Crystal	Symmetry	Theory	Result	experiment
ordered Mg<sub>0.6</sub>Zn<sub>0.4</sub>	P4<sub>2</sub>/mnm	r2SCAN	elastic constant (C11) 79.7 GPa; elastic constant (C12) 52.7 GPa; elastic constant (C13) 26.2 GPa; elastic constant (C33) 118 GPa; elastic constant (C44) 27.6 GPa; elastic constant (C66) 35.0 GPa	-
Cu<sub>3</sub>MgNi<sub>4</sub>O<sub>12</sub>	Im-3	r2SCAN+U	states at the Fermi level per eV per atom of its element (Cu 3d) 0.054; states at the Fermi level per eV per atom of its element (Ni 3d) 0.21; states at the Fermi level per eV per atom of its element (O 2p) 0.20	-
Sr<sub>2</sub>Ag<sub>9</sub>Zn<sub>6</sub>	P6/mmm	r2SCAN	unscreened plasma energy of free electrons 5.32 eV; least unscreened plasma energy over polarisations 4.22 eV; lowest plasmon 8.79 eV; plasmonic quality −ε1/ε2 at 633 nm 1.3; sunlight absorbed by an opaque piece 24 %; daylight through a 10 nm film 40 %	-
LaSeF	P6<sub>3</sub>/mmc	r2SCAN + SOC	r2SCAN gap with the coupling 2.00 eV	band gap 2.81 eV (powder, diffuse reflectance)